## Bi2RhS4Cl (C2/m)
r2SCAN+rVV10 results
magnetic moment per atom: 0.00 μ_B/atom

## MoIr (No. 123)
r2SCAN results
heat of formation: -0.32 eV atom⁻¹

## Li$_4$NiFe$_3$O$_8$ (No. 12)
r2SCAN+U results
heat of formation: -1.81 eV atom⁻¹

## Sr$_3$Ni$_2$O$_5$F$_2$ (No. 139)
r2SCAN results
magnetic moment per atom: 0.00 μ_B/atom

## Ti$_3$Cu (No. 223)
PBE results
heat of formation: -0.07 eV atom⁻¹

## manganese metagermanate (No. 15)
r2SCAN+U results
heat of formation: -2.00 eV atom⁻¹

## LiLuS$_2$ (No. 164)
r2SCAN results
clamped-ion permittivity ε$_∞$ computed with the r2SCAN functional: 5.53

## OsGa3 (P42/mnm)
PBE results
mass density: 9.04 g cm⁻³
decomposition energy ΔE$_d$ (compound minus competing phases): -144 meV/atom
atomization energy per atom: 4.32 eV atom⁻¹

## KCoS$_2$ (No. 15)
r2SCAN+rVV10 results
mass density: 2.92 g cm⁻³
decomposition energy ΔE$_d$ (compound minus competing phases): 41 meV/atom
atomization energy per atom: 3.83 eV atom⁻¹

## Ti$_3$SnB$_4$ (No. 187)
r2SCAN results
calculated band-gap energy: 0.00 eV

## CaBr2·2H2O (C2/m)
r2SCAN+D3 results
V/N: 16.5 A^3/atom

## RaGa$_2$Te$_4$ (No. 82)
HSE06 results
calculated E$_g$^dir: 2.38 eV

## Ra$_3$In$_2$O$_5$Cl$_2$ (No. 139)
r2SCAN+rVV10 results
V/N: 19.6 A^3/atom

## NiSnAs$_2$O$_6$ (No. 146)
r2SCAN+rVV10 results
maximum local magnetic moment: 1.63 μ_B
magnetisation μ$_{0M}$: 0.00 T
energy of the lowest non-ferromagnetic order relative to the ferromagnetic state: -8.1 meV per magnetic atom

## TlCu$_4$Br$_5$ (No. 115)
r2SCAN+rVV10 results
heat of formation: -0.44 eV atom⁻¹

## IrGaAl (No. 216)
r2SCAN results
magnetic moment per atom: 0.00 μ_B/atom

## rhombohedral BFO
r2SCAN+U results
maximum local magnetic moment: 3.89 μ_B
magnetisation μ$_{0M}$: 0.00 T
energy of the lowest non-ferromagnetic order relative to the ferromagnetic state: -210 meV per magnetic atom
experimental value: ordered moment = 4.11 μB (rhombohedrally distorted perovskite, single crystal, for Fe); BiFeO3 (R3c): saturation magnetisation = 0.01488 T (film, 298 K, weak ferromagnetism, maximum field 2387 kA/m)

## NaTl$_2$GaF$_6$ (No. 225)
r2SCAN+rVV10 results
heat of formation: -2.65 eV atom⁻¹

## Cr3Ir4O14 (P42/mnm)
a learned potential, at 300 K with vibrations, on a structure that the potential relaxed and DFT didn't results
MLIP atomic volume at 300 K with phonon contributions: 10.17 A^3/atom

## Fe$_9$Rh$_7$ (No. 221)
r2SCAN results
heat of formation: -0.23 eV atom⁻¹

## LuAgF$_4$ (No. 174)
an optimally tuned hybrid (PBE-based, with a spin-orbit correction) results
calculated energy difference ΔE$_g$ between the smallest direct and fundamental band gaps using the optimally tuned (OT) hybrid: 0.02 eV

## TlSe-type thallium indium diselenide
r2SCAN results
clamped-ion permittivity ε$_∞$ computed with the r2SCAN functional: 8.48

## ZrW15 (Pm-3m), no spin
PBE results
mass density: 18.05 g cm⁻³
atomization energy per atom: 8.25 eV atom⁻¹
electronic density of states at the Fermi level N(E$_F$): 0.41 per eV per atom

## mercury(II) oxide (No. 63)
r2SCAN+rVV10 results
mass density: 11.01 g cm⁻³
decomposition energy ΔE$_d$ (compound minus competing phases): 56 meV/atom
atomization energy per atom: 2.19 eV atom⁻¹
experimental value: HgO (Pnma): cohesive energy = 2.0797 eV per atom (enthalpy of atomisation at 298 K); HgO (montroydite, orthorhombic, Pnma): density = 11.14 g/cm³